Simulation summary

* CeWO4Cl (Pc, no. 7): LDA magnetic moment 0.1 μB per atom
* 9R-barium ruthenate: B3LYP magnetic moment 0.1 μB per atom; vs measured: BaRuO3 (3C cubic perovskite, Pm-3m): saturation moment per atom = 0.16 μB
* spinel ZnCr2S4 (Fd-3m): B3LYP magnetic moment 0.9 μB per atom; vs measured: saturation moment per atom = 0.8571 μB (single crystal, in a saturating field, 1.5 K, pulsed-field magnetisation)
* LuFe2O4 (R-3m, no. 166): HSE06+D3 (remark: D3 may have made this false; in its own antiferromagnetic order) magnetic moment 0.0 μB per atom; vs measured: saturation moment per atom = 0.4143 μB (charge-ordered layered rhombohedral-derived, magnetisation)